Simulation summary

r2SCAN+D3(BJ) predicts that C6H11NO2 in Pna21, no. 33 (pressure: 2 GPa) has an electron effective mass m* of 1.89 m₀. PBEsol+DMFT predicts that WMn2B4 in Immm (+3% biaxial strain in the (010) plane) has a calculated bandgap of 0.0 eV. SevenNet-l3i5 (machine-learned potential) gives TiAu in Pm-3m (on the lattice of WAu) (remark: without LO-TO splitting) a highest optical phonon frequency at Γ of 141 cm^-1. In the lab, SrI2 (Pbca) shows a volume of 41.18 Å³/atom (diffraction). LDA gives strontium diiodide in R-3m, no. 166 a volume of 41 A^3/atom. SCAN+rVV10 predicts that Fe2CoNi9 in P4/mmm, no. 123 has a DOS within ~0.4 eV of EF of 0.720 states/eV per atom, a spin polarization near the Fermi level of -61.14 % and a maximum atom-resolved spin moment of 3.141 μ_B. GW (G₀W₀@HSE06) predicts that In2O2ClBr in Pmm2, no. 25 has a calculated minimum vertical band gap of 4.820 eV. TASK predicts that Bi2ScSbTe6 in Pm, no. 6 has a harmonic average of the effective mass of holes over crystal directions of 0.243 m₀. PBEsol predicts that AuSi4As2 in C2/m, no. 12 has an enthalpy of formation of 0.1 eV/atom. AM05+SOC predicts that LuPo in Fm-3m has a calculated bandgap of 0.0 eV. r2SCAN+D3(BJ) predicts that C6H2Br2N2O in P212121, no. 19 (pressure: 2 GPa) (remark: without LO-TO splitting) has a highest optical phonon frequency at Γ of 3230 cm^-1. r2SCAN gives O3-NaTiO2 an enthalpy of formation of -2.7 eV/atom. r2SCAN predicts that Mg2Sc2Li in I4/mmm (+3% biaxial strain in the (100) plane) has an E_strain of 7.933 meV atom⁻¹ and a ⟨σ∥⟩ (tension positive) of 1.987 GPa.